## tetragonal beryllium orthosilicate (I-42d)
r2SCAN results
average volume per atom: 8 A^3/atom
lab value: Be2SiO4 (R-3): volume 8.82 Å³/atom (diffraction)

## tetragonal Sr₃TiO₅ (P4/mmm)
r2SCAN results
average volume per atom: 15 A^3/atom

## cubic RbLi₄F₅ (F-43m)
HSE06 results
average volume per atom: 13 A^3/atom

## Mn2GeO4 (Fd-3m)
r2SCAN results
average volume per atom: 11 A^3/atom

## orthorhombic K₃Tl₂Bi₃ (Cmcm)
r2SCAN+rVV10 results
average volume per atom: 36 A^3/atom

## orthorhombic ScH₂(BH₄) (Pban)
r2SCAN+D4 results
average volume per atom: 7 A^3/atom

## CoZnGe2 (P42/mnm)
r2SCAN results
average volume per atom: 16 A^3/atom

## orthorhombic FeVMoO₇ (Pmn2₁)
r2SCAN+U results
average volume per atom: 18 A^3/atom
lab value: FeVMoO7 (P-1): volume 14.30 Å³/atom (153 K, diffraction)

## cubic LiTCB (P-43m)
r2SCAN results
average volume per atom: 17 A^3/atom

## triclinic V₄Si₂O₁₁ (P-1)
r2SCAN+U results
average volume per atom: 10 A^3/atom

## orthorhombic ZrTa₂Si₆ (C222)
r2SCAN results
average volume per atom: 15 A^3/atom

## orthorhombic LuIrSi (Pnma)
PBE results
average volume per atom: 17 A^3/atom
lab value: volume 16.97 Å³/atom (diffraction)